Computed values

In experiments on unstrained GaAs (cubic, F-43m), the band gap is 1.35 eV. wurtzite GaAs in P63mc (+3.6% uniaxial strain along [0001], other dimensions held) was studied in WC, where its calculated band gap equals 0.00 eV.

Within DFT (PBEsol), TiSiO4 in P2 (uniaxial [010] strain of +1.6%) is found to have a calculated band gap of 3.95 eV.

As measured, Mg0.2Zn0.8O (wurtzite, P63mc) has a band gap of 3.58 eV (film, 300 K, UV-Vis transmittance and reflectance). ordered Mg0.2Zn0.8O in P63mc was studied in HSE06@PBE, where its calculated band gap equals 2.89 eV.

When Si0.5Ge0.5 (alloy, amorphous) is measured, the optical gap is 1.45 eV (film, hydrogenated a-Si,Ge:H, about 50 at.% Ge, glow discharge, Tauc plot). Within PBE0, wurtzite SiGe in P63mc is found to have a calculated band gap of 1.75 eV.

Experimentally, AlAs (F-43m) has a band gap of 2.16 eV (approximate). zinc-blende AlAs in F-43m was studied in GW (G0W0 from PBE), where its calculated band gap equals 2.09 eV.

Within DFT (PBE), Ru2RhAl3 in P-3m1 is found to have a calculated band gap of 0.00 eV.

TiPtSi in F-43m was studied in DFT (PBE), where its calculated band gap equals 0.88 eV.

Within HSE06 hybrid DFT, Sc2Mn2N3Cl3 in P-6m2 is found to have a calculated band gap of 0.00 eV.

Mn3Ni2AgP3 in Amm2 was studied in DFT (PBEsol), where its calculated band gap equals 0.00 eV.

Within r2SCAN meta-GGA, ordered Sc0.5Ga0.5N in P4/mmm (keeping the ScInN2 lattice) is found to have a calculated band gap of 0.00 eV.

In experiments on unstrained ZrO2 (tetragonal, P42/nmc), the band gap is 5.78 eV (direct). tetragonal ZrO2 (uniaxially strained by +3% along [110], zero transverse strain) was studied in PBE0, where its calculated band gap equals 6.16 eV.

Within HSE06@PBE, SrPb2Zr2Nb2O12 in R-3m (keeping the Ba2SrZr2Nb2O12 lattice) is found to have a calculated band gap of 4.10 eV.

Within r2SCAN meta-GGA, ScInO3 in R-3 (biaxial ε∥ = -0.5%, (0001) plane) is found to have a calculated band gap of 3.68 eV.

Fe2CoPt in Amm2 (uniaxial [001] strain of +1.5%) was studied in r2SCAN meta-GGA, where its calculated band gap equals 0.00 eV.

Within r2SCANh, LaBiAl2O6 in R32 is found to have a calculated band gap of 3.90 eV.

Experimentally, RbF (Fm-3m) has a band gap of 10.4 eV. Within DFT-LDA, B1 RbF is found to have a calculated band gap of 5.68 eV.

Within AM05, CdZn5O6 in Cm (ε_biax = +2.4% in the (100) plane, all other strains zero) is found to have a calculated band gap of 0.57 eV.

Experimentally, W0.5Mo0.5Se2 (monolayer, P63/mmc) has an optical gap of 1.65 eV (monolayer, 12 K, photoluminescence). ordered W0.5Mo0.5Se2 in Pmma was studied in LDA (VWN), where its calculated band gap equals 0.72 eV.

Within WC, Fe7Pd in Im-3m is found to have a calculated band gap of 0.00 eV.

Within DFT-LDA, WO2 in P63/mmc is found to have a calculated band gap of 1.02 eV.

cubic Rb2AgSbCl6 (ε_biax = +2.4% in the (111) plane, all other strains zero) was studied in r2SCAN meta-GGA, where its calculated band gap equals 1.64 eV.

CoNi4Cu5 in P-6m2 (-1.5% biaxial strain in the (0001) plane) was studied in DFT (PBE) (remark: doubtful), where its calculated band gap equals 0.00 eV.

Ca3TiCP2 in P-6m2 (keeping the Ca3TiCAs2 lattice) was studied in DFT (PBE), where its calculated band gap equals 0.00 eV.

A freestanding sheet of ScBiSb2Se2Te4 was studied in DFT (PBE), where its calculated band gap equals 0.85 eV.